According to GGA-PBEsol, gamma-TiAl (P4/mmm) (at 3 GPa) has a lattice constant a of 2.775 Å, a lattice constant c of 3.999 Å, a density of 4.036 g/cm³, a mean distance to the nearest neighbour of 2.775 Å, a shortest distance from Ti to its first shell of neighbours of 2.775 Å and a longest distance from Ti to its first shell of neighbours of 2.801 Å. In the lab, TiAl (tetragonal P4/mmm) shows a = 2.831, c = 4.067 Å (phase in multiphase Ta-doped Ti-Al alloy, XRD Rietveld refinement). In the lab, TiAl (γ, P4/mmm) at ambient pressure shows a density of 3.7 g/cm³.
At the GGA-PBEsol level, CuCrO2 (C2/m) (at 10 GPa) shows a longest distance from Cu to its first shell of neighbours of 1.820 Å and a change in volume of -6.374 %.
At the LDA level, GaAl2B3N6 (P3m1) shows a volume of 8.1 Å³ per atom.
At the rev-vdW-DF2 level, trigonal Ag2PbPI (P3m1, #156) shows a density of 7.264 g/cm³, a mean distance to the nearest neighbour of 2.680 Å, a lattice constant a of 4.365 Å, a lattice constant c of 8.047 Å and a mean distance from the P site to its 7 nearest neighbours of 2.709 Å.
According to GGA-PBE, orthorhombic tungsten chromium oxide (WCrO4) (Cmmm, #65) has a lattice constant a of 6.568 Å, a lattice constant b of 6.801 Å, a lattice constant c of 2.880 Å, a density of 7.740 g/cm³, a mean distance to the nearest neighbour of 1.957 Å and a shortest distance from O to its first shell of neighbours of 1.930 Å.
At the PET-OMat-S (machine-learned potential) level, orthorhombic ordered Cd0.8Hg0.2Te (Imm2, #44) shows a bulk modulus of 34 GPa.
At the rev-vdW-DF2 level, h-BN (P63/mmc) (started as P63/mmc) shows a shear modulus (Hill average) of 92.92 GPa, a Young's modulus (Hill average) of 227.8 GPa and an energy relative to the Fmm2 structure of 0.020 meV/atom. Experimentally, it has a Young's modulus of 33.78 GPa (hexagonal, ceramic, 298 K, hot-pressed, perpendicular to pressing). Experimentally, BN (cubic, F-43m) has a shear modulus of 405 GPa (polycrystal, 298 K, binderless sintered, grain size 2-12 um).
According to GGA-PBEsol, cubic intermetallic CoAg (Pm-3m, #221) has a density of states within about 0.2 eV of the Fermi level of 1.111 states/eV per atom, a spin polarisation near the Fermi level of -73.88 %, an elastic constant C11 of 146.7 GPa, an elastic constant C12 of 162.9 GPa, an elastic constant C44 of 123.4 GPa and a largest spin moment on one atom of 1.655 μB.
At the GGA-PBEsol level, a sheet of CdI2 (cadmium diiodide) (in-plane εxx = εyy = +2%) shows an ionization potential of 6.43 eV.
At the PW91 level, wurtzite GaSb (P63mc) shows a volume of 30.3 Å³ per atom.
According to MACE-MPA-0 (machine-learned potential), tetragonal lanthanum carbide has a volume of 17.2 Å³ per atom. Experimentally, LaC2 (I4/mmm) has a volume of 16.95 Å³/atom (diffraction).
At the PBE+D3(BJ) level, 1T-hafnium(IV) selenide shows a lowest optical phonon at the zone centre (negative if imaginary) of 98.25 cm⁻¹.
At the GGA-PBEsol level, tetragonal intermetallic CuNi (P4/mmm, #123) shows a density of states within about 0.2 eV of the Fermi level of 0.965 states/eV per atom, a spin polarisation near the Fermi level of -58.97 % and a largest spin moment on one atom of 0.540 μB.
At the GGA-PBE level, cubic As (arsenic) (Pm-3m, #221) (remark: doubtful) shows a density of states within about 0.2 eV of the Fermi level of 0.437 states/eV per atom.
At the LDA level, rhombohedral intermetallic MoCu5 (R-3c, #167) (-1.5% (0001) biaxial strain) shows a density of states within about 0.4 eV of the Fermi level of 0.740 states/eV per atom, an energy relative to the unstrained cell of 6.368 meV/atom and a mean in-plane stress, positive in tension of -5.868 GPa.
According to GGA-PBE, tetragonal ZrO2 (zirconium(IV) oxide) (I4/m, #87) (remark: doubtful: it includes the strain energy of another functional's geometry) has a formation energy of -3.30 eV per atom. Measurements on ZrO2 (monoclinic, P21/c) find a formation enthalpy of -1094.3 kJ/mol (298 K).
According to r²SCAN, Sn8S3Se5 (C2/m) has a calculated band gap of 0.00 eV.
At the GGA-PBEsol level, orthorhombic intermetallic Au3Cu4 (Imm2, #44) (-1% (001) biaxial strain) shows a volume of 13.8 Å³ per atom.
According to GW (G₀W₀@PBE), CuPt-ordered Ga0.5Al0.5As has a calculated band gap of 1.47 eV.
According to MACE-MPA-0 (machine-learned potential), Hg3CdS2Te2 (P4/mmm) has a volume of 25.9 Å³ per atom.
At the GGA-PBE level, hexagonal mercury zinc sulfide (HgZn2S3) (P63mc, #186) shows a mean electron effective mass of 0.10 electron masses.
At the PET-OMat-S (machine-learned potential) level, cubic barium copper indium hydride (BaCuInH6) (F-43m, #216) shows a lowest optical phonon at the zone centre (negative if imaginary) of 122.1 cm⁻¹.
At the GGA-PBEsol level, monoclinic lead cadmium sulfide (PbCd2S3) (Cc, #9) (under uniaxial strain of -3.6% in the [010] direction, other dimensions fixed) (remark: doubtful) shows a hole mass (harmonic mean over directions) of 1.001 m_e and an energy relative to the unstrained cell of 8.964 meV/atom.
At the LDA level, CsPb2I5 (I4/mcm) shows a density of 6.604 g/cm³, a mean distance to the nearest neighbour of 3.237 Å, a lattice constant a of 8.804 Å, a lattice constant c of 15.33 Å and a mean distance from the I site to its first shell of neighbours of 3.222 Å.
At the SCAN level, Ga3AlAs4 (I-42m) (+3% uniaxial strain along [100], other dimensions held) shows a mean electron effective mass of 0.05 electron masses.
According to GGA-PBE, tetragonal intermetallic Cu3Al (P4/mmm, #123) has a density of states within about 0.2 eV of the Fermi level of 0.306 states/eV per atom and a mean Fermi velocity of 10.07 10⁵ m/s.
According to GGA-PBEsol, Zn3InAlO6 (R3m) has a formation energy of -1.68 eV per atom.
According to LDA, NiAs-type molybdenum mononitride (-1% (0001) biaxial strain) has a density of states within about 0.2 eV of the Fermi level of 0.458 states/eV per atom and a mean Fermi velocity of 7.103 10⁵ m/s.
At the GW (G₀W₀@PBE) level, cubic sodium metatantalate (Pm-3m, #221) (ε_[001] = +3%, uniaxial) shows a calculated band gap of 3.30 eV. As measured, unstrained NaTaO3 (perovskite, Pnma) has a band gap of 4.0 eV (powder, solid-state synthesis at 850 °C).
According to GGA-PBEsol, triclinic cadmium mercury sulfide (CdHg5S6) (P1, #1) has a mean electron effective mass of 0.56 electron masses.
At the PBE+rVV10L level, rhombohedral MoSTe (R3m, #160) (+3% (0001) biaxial strain) shows a calculated band gap of 0.23 eV.
According to PBE+D3(BJ), Cd3SSe2 (R3) has a hole mass (harmonic mean over directions) of 0.222 m_e.